Computed values

compound	symmetry	system	method	atomic volume [Å³/atom]	experiment
MgCu2-type ZrW2	-	ε_biax = -2.4% in the (001) plane	DFT (PBE)	18.3	unstrained ZrW2 (Fd-3m): volume 18.51 Å³/atom (diffraction)
barium hafnium sulfide BaHfS3	#99	-	PET-OMAD-S+D3(BJ) (machine-learned potential)	23.5	-
MnRhCd2 intermetallic	#225	-	DFT (PBE)	17.2	-
Si3GeSn2	#119	at 2 GPa	SevenNet-l3i5 (machine-learned potential)	24.9	-